DFT results

PBE gives ordered Mg0.75Zn0.25O in P2_1/m, monoclinic a ΔEf of -2.37 eV/atom.
r2SCAN predicts that ThAs in Pm-3m has a ΔEf of -1.26 eV/atom.
PBE gives TaTi2Co8Ni in Pmm2 a ΔEf of -0.27 eV/atom.
LDA gives PbZnS2 in P-6m2 (remark: doubtful: it includes the strain energy of another functional's geometry) a ΔEf of -0.44 eV/atom.
LDA predicts that SrHfO3 in P4/mbm, tetragonal (remark: doubtful: it includes the strain energy of another functional's geometry) has a ΔEf of -3.80 eV/atom. In the lab, SrHfO3 (Pnma) shows a formation enthalpy of -1784 kJ/mol (298 K, Kubaschewski's thermochemical tables).
SevenNet-0 (machine-learned potential) gives ordered Al0.5In0.5As in P-3m1, trigonal (remark: doubtful: it includes the strain energy of another functional's geometry) a ΔEf of 0.02 eV/atom.
MACE-MPA-0 (machine-learned potential) gives ordered ZnSe0.5Te0.5 in R3m, rhombohedral a ΔEf of -0.58 eV/atom.
PBE gives hexagonal CoNiP in P-62m a ΔEf of -0.50 eV/atom.
MACE-MPA-0 (machine-learned potential) gives filled skutterudite CaOs4Sb12 a ΔEf of -0.12 eV/atom.
PBEsol+D3(BJ) gives beta-quartz SiO2 (remark: doubtful: it includes the strain energy of another functional's geometry) a ΔEf of -2.86 eV/atom. Measurements on SiO2 (quartz α) find a formation enthalpy of -910.9 kJ/mol.
PBEsol predicts that K2HgF2Cl2 in I4/mmm, tetragonal has a ΔEf of -1.74 eV/atom.
WC gives Ba2SrZr3O9 in P-3m1, trigonal (remark: doubtful: it includes the strain energy of another functional's geometry) a ΔEf of -3.51 eV/atom.